According to DFT (PBEsol), Y2Pb in P4/nmm has a mean atomic volume of 28.6 Å3/atom. When La2O3 (Ia-3) is measured, the volume is 18.62 Å³/atom (diffraction). At the HSE06 hybrid DFT level, A-La₂O₃ shows a mean atomic volume of 16.3 Å3/atom. According to r2SCAN meta-GGA, Ga₅N₂PAs₂ in R3m, no. 160 has a mean atomic volume of 17.5 Å3/atom. According to r2SCAN+D3(BJ), Hf₂SnS₅Te in P3m1, no. 156 (+1.5% (0001) biaxial strain) has a mean atomic volume of 24.3 Å3/atom. According to PET-OMat-S (machine-learned potential), Li₄Zn₅ in I4/mmm, no. 139 has a mean atomic volume of 14.8 Å3/atom. At the MS2 level, BaSrRhH₅ in Imm2, no. 44 (+2.4% uniaxial deformation along [100]) shows a mean atomic volume of 15.1 Å3/atom. Measurements on C28H18N2O2 (P21/c) at ambient pressure find a volume of 9.75 Å³/atom (296 K, diffraction). At the r2SCAN+D3(BJ) level, C28H18N2O2 in P21/c (at 6 GPa) shows a mean atomic volume of 7.5 Å3/atom. At the MACE-MPA-0 (machine-learned potential) level, Co₂AuCu₂In in P3m1, no. 156 (at 4 GPa) shows a mean atomic volume of 13.8 Å3/atom.